Computed values

LAK run on W2Ta in P-3m1 finished: near-Fermi-level density of states (DOS, window half-width ≈ 0.4 eV) = 0.492 states/eV per atom
GGA-PBE run on tetragonal WSi2 in I4/mmm, (001) surface, 11.7 Å film (remark: doubtful: it includes the strain energy of another functional's geometry) finished: surface energy σ = 2.53 J m⁻²
GGA-PBEsol run on OsSi in R3, Ir substituting for Os (site 2 of 2), under +1% of biaxial strain in the (111) plane, 12.5% Ir finished: lattice parameter along the a axis = 6.774 Å, unit cell dimension c = 8.209 Å, mean distance between the dopant and its 4 nearest neighbours = 2.430 Å, volumetric strain based on volume per atom = 0.279 %
GGA-PBE run on O₂Ti in P6₂22, No. 180 finished: V/N = 20.2 Å3/atom [lab value: O2Ti (P42/mnm): volume 10.41 Å³/atom (diffraction)]
DFT-LDA run on Li₂Se in Immm, No. 71, neutral v_Se, under +0.5% of biaxial strain in the (110) plane, 24-atom cell, Li-rich (remark: doubtful: it includes the strain energy of another functional's geometry) finished: formation enthalpy = 0.71 eV
DFT-LDA run on AsCu₃P in Pmm2, No. 25 finished: calculated band gap = 0.00 eV
GGA-PBEsol run on O₃Re in P6₃22, No. 182, Nb_Re, under +1.5% of biaxial strain in the (0001) plane, 1 in 6 finished: energy of substitution = -2.98 eV
RPBE run on GeO₄Ti in Pnc2, No. 30 finished: calculated widest gap in the density of states around EF = 2.443 eV, calculated occupied-unoccupied gap = 2.443 eV